DFT results

When an aluminum substitutional on cadmium in Rb2CdSbH (space group P21/m) (1 of 6 replaced) is calculated with r²SCAN, the computed widest gap in the density of states around EF is 0.899 eV and the computed occupied-unoccupied gap is 0.899 eV.
We ran HSE03 on a selenium substitutional on tellurium (site 1 of 2) in barium copper telluride BaCu2Te2 (space group Pnma) (1 of 16 replaced) and found that its computed widest gap in the density of states around EF is 1.153 eV and its computed occupied-unoccupied gap is 1.153 eV.
When Se18S8I (space group P1) (short dopant–dopant distance) is calculated with HSE06+D3(BJ), the computed widest gap in the density of states around EF is 1.901 eV and the computed occupied-unoccupied gap is 1.901 eV.
We ran r²SCAN on a gallium substitutional on germanium (6-fold site) in aluminum germanide Al6Ge5 (space group R-3c) (1 of 30 replaced) and found that its computed widest gap in the density of states around EF is 0.505 eV and its computed occupied-unoccupied gap is 0.000 eV.
When an indium substitutional on magnesium in post-perovskite magnesium metagermanate (1 of 6 replaced) is calculated with PBEsol, the computed widest gap in the density of states around EF is 2.003 eV and the computed occupied-unoccupied gap is 0.000 eV. In the lab, undoped MgGeO3 (Pbca) shows an optical gap of 5.68 eV (polycrystal, 295 K, diffuse reflectance).
We ran LC-ωPBE on silicon-I and found that its computed widest gap in the density of states around EF is 5.326 eV and its computed occupied-unoccupied gap is 5.326 eV. As measured, it has a band gap of 1.17 eV (diamond cubic, 0 K, literature experimental gap versus temperature).
When GeSe2 (germanium diselenide) (space group I-42d) is calculated with optB88-vdW, the computed widest gap in the density of states around EF is 1.644 eV and the computed occupied-unoccupied gap is 1.644 eV. In experiments on GeSe2 (amorphous), the optical gap is 2.2 eV (optical absorption).
When a selenium substitutional on bromine in TaCl3Br (space group Immm) (1 of 8 replaced) is calculated with HSE06+D3(BJ), the computed widest gap in the density of states around EF is 1.559 eV, the computed occupied-unoccupied gap is 1.559 eV, the net spin magnetization integrated over the cell is 1 Bohr magnetons and the maximum local spin moment is 0.367 Bohr magnetons.